Na2CdSnS4 (C2), on the r2SCAN+rVV10 structure / G0W0 from PBE / calculated smallest valence-to-conduction band separation at the same k-point: 3.31 eV
sulvanite-type Cu3NbSe4, on the r2SCAN structure / PBE0 / calculated smallest valence-to-conduction band separation at the same k-point: 3.44 eV; vs measured: smallest direct gap = 2.45 eV (powder, optical absorption)